crystal & symmetry & system & experimental value & functional & remark & mean atomic volume [Å³/atom] \\
\hline
tetragonal ordered Mg$_{0.5}$Cd$_{0.5}$Te & P$\bar{4}$m2 & at 1.5 GPa & - & r2SCAN & - & 33.3 \\
Hf2CoN & Cmcm & - & - & r2SCAN & - & 13.8 \\
tetragonal germanium dioxide & - & biaxially strained by -2.25% in the (110) plane & unstrained GeO2 (P42/mnm): volume = 9.23 Å³/atom (diffraction) & r2SCAN & - & 9.0 \\
orthorhombic YSc$_3$InN$_5$ & Imm2 & - & - & PET-OMAD-S (machine-learned potential) & - & 12.1 \\
zincblende magnesium selenide & - & - & - & PBEsol+D3 & - & 25.9 \\
Fe3Zn & Cmmm & - & - & PBEsol & doubtful & 11.0 \\
InAlP2 & I-42d & - & - & PBEsol & - & 22.7 \\
orthorhombic TaWMo$_2$Si$_8$ & Pmmm & - & - & PET-OMat-S (machine-learned potential) & - & 13.9 \\
orthorhombic RuCuAl$_2$ & Cmmm & - & - & GAM & - & 13.4 \\
monoclinic Mg$_2$La$_2$Ag$_3$AuAl$_2$ & C2 & - & - & r2SCAN & - & 22.5 \\
ZrSe2Br2 & C2/m & - & - & vdW-DF-C09 & - & 25.9 \\
tetragonal TiW$_3$ & P4/mmm & - & - & PBEsol & - & 15.5 \\
SrAl & P63/mmc & - & - & r2SCAN & - & 37.2 \\
NiAs-type barium oxide & P6$_3$/mmc & - & - & r²SCAN+D3(BJ) & - & 20.3 \\
orthorhombic indium monosulfide & Pnnm & biaxially strained by +0.5% in the (100) plane & unstrained InS (Pnnm): volume = 23.29 Å³/atom (diffraction) & optB88-vdW & - & 24.6 \\
trigonal ordered Hf$_{0.75}$Zr$_{0.25}$Se$_2$ & P$\bar{3}$m1 & - & - & rVV10 & - & 25.9 \\
orthorhombic NiCoGe$_4$ & Cmmm & - & - & PBEsol & - & 16.5 \\
tetragonal NbPd$_2$Pt & I4/mmm & - & - & HISS & - & 15.1 \\
rhombohedral Zr$_3$V$_3$N$_4$ & R32 & - & - & r2SCAN & - & 12.0 \\
BaSr2CaSe4 & Cmmm & +1.5% biaxial strain in the (010) plane & - & LDA & - & 29.7 \\
BiScO3 & R3c & - & BiScO3 (C2): volume = 13.73 Å³/atom (diffraction) & r2SCAN & - & 13.8 \\
BaPt2As & I-42d & at 1 GPa & - & HISS & - & 27.2 \\
rhombohedral ordered AlP$_{0.75}$Sb$_{0.25}$ & R3m & - & - & PET-MAD-S 1.6 (machine-learned potential) & - & 22.5 \\
MgScPtRh & F-43m & - & - & LDA & - & 15.3 \\
rhombohedral MgTiN$_2$ & R$\bar{3}$m & at 1.5 GPa & - & MS-PBEl & - & 9.9 \\
tetragonal Hf$_2$ZrSiO$_8$ & I$\bar{4}$2m & - & - & HSE06 & - & 10.6 \\
cubic CdLaYAl & F$\bar{4}$3m & - & - & r2SCAN & - & 27.1 \\
gamma titanium aluminide & - & - & - & PET-OMAD-S (machine-learned potential) & - & 15.8 \\
orthorhombic In$_3$B$_2$As$_5$ & Imm2 & - & - & HSE06 & - & 21.5 \\
tetragonal Cd$_4$SnS$_5$ & I4/mmm & - & - & HISS & - & 20.9 \\
Ba4GeP & P4/mmm & - & - & LDA & - & 37.3 \\
trigonal Ag$_3$CuAl$_2$ & P3m1 & - & - & HSE06 & - & 16.3 \\